First-principles data

At the DFT-PBEsol level, Ti2Ta2Ru5Ni (space group P4mm) (-1.2% uniaxial strain along [100]) shows a cell volume per atom of 14 Å3/atom.
According to DFT-PBE, cubic strontium hafnium oxide (space group No. 221) has a cell volume per atom of 14 Å3/atom.
According to DFT-PBEsol, WN (space group P63mc) has a cell volume per atom of 12 Å3/atom. In the lab, WN (P-6m2) shows a volume of 10.23 Å³/atom (diffraction).
According to DFT-PBE, the titanium ruthenium aluminum carbide Ti5RuAlC3 (space group No. 160) has a cell volume per atom of 13 Å3/atom.